| crystal | symmetry | case | functional | remark | result | lab value |
|---|---|---|---|---|---|---|
| hexagonal CdCaAsBr | P-6m2, #187 | - | DFT (PBE) | doubtful | elastic constant C44 9.68 GPa; Poisson's ratio (Hill average) 0.363; longitudinal speed of sound in a polycrystal 3.466 km/s; transverse speed of sound in a polycrystal 1.608 km/s; elastic Debye temperature 169.8 K | - |
| rhombohedral BiPtSb | R3, #146 | -0.5% isotropic strain within the (0001) plane | DFT (PBEsol) | - | density of states within about 0.4 eV of the Fermi level 0.271 states/eV per atom; energy relative to the unstrained cell 0.460 meV/atom; mean in-plane stress, positive in tension -0.697 GPa | - |
| CoNiSi | F-43m | - | DFT (PBEsol) | - | density of states within about 0.2 eV of the Fermi level 1.462 states/eV per atom; mean Fermi velocity 2.077 10⁵ m/s; spin polarisation near the Fermi level -59.47 % | - |
| trigonal Al2NP | P3m1, #156 | - | DFT-LDA | - | elastic constant C44 50.54 GPa; Poisson's ratio (Hill average) 0.295; Vickers hardness (empirical estimate) 8.797 GPa; longitudinal speed of sound in a polycrystal 8.457 km/s; transverse speed of sound in a polycrystal 4.558 km/s; elastic Debye temperature 619.1 K | - |
| SnPbGe2 | R3m | -0.5% uniaxial strain along [0001] | DFT (PBE) | - | volume 31 Å³ per atom | - |
| monoclinic Sn2Si4C3Ge3 | Cm, #8 | - | PET-OMat-S (machine-learned potential) | - | formation energy 0.4 eV per atom | - |
| hexagonal tungsten phosphide (WP) | P-6m2, #187 | - | optB88-vdW | - | elastic constant C13 160.5 GPa; elastic constant C33 495.9 GPa; elastic constant C44 160.4 GPa | - |
| rhombohedral ordered In0.6Ga0.4Sb | R3m, #160 | - | DFT-LDA | - | formation energy -0.1 eV per atom | - |
| rhombohedral Sn4Ni3Co | R3, #146 | - | DFT-LDA | doubtful: it includes the strain energy of another functional's geometry | formation energy 0.1 eV per atom | - |
| TiWSe3Te | - | free-standing 2D crystal, in-plane ε_xx = ε_yy = +1.5% | DFT (PBE) | doubtful | work function 5.5 eV | - |
| 51R-silicon carbide | R3m, #160 | +1% isotropic strain within the (0001) plane | DFT (PBEsol) | - | volume 11 Å³ per atom | unstrained SiC (51-layer polytype, R3m): volume 10.34 Å³/atom (diffraction) |
| cubic TiKH3 | Pm-3m, #221 | - | r2SCAN meta-GGA | not the ground state | net magnetic moment 0.0 μB per atom | - |
| α-titanium | - | - | spline MEAM (force field) | - | shear modulus (Hill average) 47.98 GPa; Young's modulus (Hill average) 126.1 GPa; elastic constant C11 175.6 GPa; elastic constant C12 97.04 GPa; elastic constant C13 74.28 GPa; elastic constant C33 176.1 GPa | shear modulus 42 GPa (α (hcp), polycrystal, 298 K), Young's modulus 105 GPa (α, commercially pure), C11 162.4 GPa (single crystal, 300 K), C12 92 GPa (α, hexagonal close-packed, single crystal, 298 K, adiabatic), C13 66 GPa (α (hcp), single crystal, 298 K), C33 180.7 GPa (hcp, single crystal, 298 K) |
| tetragonal Al2LuYO6 | I-42m, #121 | - | DFT (PBE) | doubtful: it includes the strain energy of another functional's geometry | formation energy -3.2 eV per atom | - |
| orthorhombic NbTiO4 | Cmmm, #65 | +3.38% [001]/[010] shear strain | DFT-LDA | - | density of states within about 0.2 eV of the Fermi level 0.561 states/eV per atom | - |
| cubic rubidium aluminate (RbAlO2) | Fd-3m, #227 | - | HSE06@PBE | - | computed band gap 5.0 eV | - |
| hexagonal Nb3Ti2N5 | P-6m2, #187 | +0.8% isotropic strain within the (0001) plane | DFT-LDA | - | computed band gap 0.0 eV | - |
| rhombohedral GeGa2Te4 | R-3m, #166 | under 3 GPa pressure | DFT-LDA | - | volume 24 Å³ per atom | - |
| hexagonal AlTi2As3 | P-6m2, #187 | - | DFT (PBE) | - | density of states within about 0.2 eV of the Fermi level 0.479 states/eV per atom | - |
| TaW2N3 | P-6m2 | - | PET-OMat-S (machine-learned potential) | - | lowest optical phonon at the zone centre (negative if imaginary) 76.78 cm⁻¹ | - |
| trigonal ordered AlAs0.75Sb0.25 | P3m1, #156 | - | GW (G₀W₀@PBE) | - | computed band gap 1.4 eV | - |
| rock-salt calcium telluride | - | - | DFT (PBEsol) | - | computed smallest direct gap 2.493 eV | - |
| HgTe | F-43m | at 2 GPa | HSE06 hybrid DFT | - | computed band gap 0.0 eV | HgTe (zincblende, F-43m) at ambient pressure: band gap 0.0 eV (298 K, zero-gap, direct) |
| BaYCu2O5 | P4/mmm | - | MACE-MPA-0 (machine-learned potential) | - | volume 13 Å³ per atom | - |